Calculations on GeSi5N8 (Pm) (-3% biaxial strain in the (001) plane, other dimensions held) with DFT-PBEsol (remark: doubtful) yield an energy relative to the unstrained cell of 35.52 meV/atom.
Calculations on Sr2CrN3 (P-1) (at 12 GPa) with DFT-PBEsol yield a volume of 13.8 Å³/atom. In experiments on Sr2CrN3 (P-1) at ambient pressure, the volume is 15.60 Å³/atom (173 K, diffraction).